Computed values

Compound, Symmetry, Case, Theory, Remark, Calculated band gap Eg [eV], experiment
Li4GeS4, Pnma, on the r2SCAN structure, r2SCANh, -, 3.60, band gap 4.13 eV (orthorhombic)
Pr3Ga3Ge2O10S3, P-62c, -, RPBE, 4f levels left out, 3.03, -
2H-SnS2, -, on the r2SCAN+rVV10 structure, DD-r2SCANH with spin-orbit coupling, -, 2.61, "band gap 2.2 eV (298 K, direct)"
demicheleite-(I) (BiSI), -, on the r2SCAN+rVV10 structure, evGW0, -, 2.79, optical gap 1.64 eV (optical absorption)
ZnSb2O6, P42/mnm, on the r2SCAN structure, an optimally tuned hybrid with spin-orbit coupling, -, 3.48, "band gap 3.31 eV (single crystal, 295 K, UV-vis absorption edge)"
Rb2TeI6, #225, on the r2SCAN+rVV10 structure, G₀W₀@HSE06, -, 2.26, Rb2TeI6 (P4/mnc): optical gap 1.43 eV (optical)
Tl2Hg3Te4, #15, -, HSE, -, 1.54, optical gap 0.9 eV (at an unstated temperature)
TlHgCl3, #62, on the r2SCAN+rVV10 structure, DD-r2SCANH with spin-orbit coupling, -, 4.27, "band gap 2.74 eV (single crystal, 292 K, optical absorption edge)"
rutile MgF2, #136, -, B3LYP, -, 9.56, band gap 12.0 eV
Nb3Se5Cl7, #11, on the r2SCAN+rVV10 structure, G₀W₀@r2SCAN, -, 2.24, "band gap 1.49 eV (monoclinic, 300 K)"
KBaB5O9, #14, -, MS2, -, 5.40, -
Ba5In4Te4S7, #44, -, PBE+D3, -, 1.26, band gap 2.13 eV (optical absorption edge)